Simulation summary

PET-OMat-S+D3(BJ) (machine-learned potential) predicts that zirconium silicon sulfide (ZrSiS) (P4/nmm, no. 129) has an average volume per atom of 16.5 Å^3/atom. Measurements on it find a volume of 16.95 Å³/atom (diffraction).
DFT-PBEsol gives NbW7 (P4/mmm, no. 123) an average volume per atom of 15.9 Å^3/atom.
DFT-r2SCAN predicts that Zn6Si2NF (Fm-3m, no. 225) has an average volume per atom of 14.6 Å^3/atom.
optB88-vdW gives LiNCO (R3m) an average volume per atom of 10.9 Å^3/atom.
DFT (LDA) gives As2TeSeBr2 (Cm, no. 8) an average volume per atom of 26.3 Å^3/atom.
optB88-vdW predicts that Ti6PtIn (Pm-3, no. 200) (at a pressure of 3 GPa) has an average volume per atom of 16.4 Å^3/atom.
DFT-r2SCAN predicts that H4FeO2Cl2 (C2/m) (+1.5% uniaxial strain along [001]) has an average volume per atom of 12.4 Å^3/atom. Experimentally, unstrained H4FeO2Cl2 (C2/m) has a volume of 12.57 Å³/atom (diffraction).
DFT (LDA) predicts that lime (CaO) has an average volume per atom of 13.1 Å^3/atom. Experiment gives it a volume of 13.92 Å³/atom (298 K, diffraction).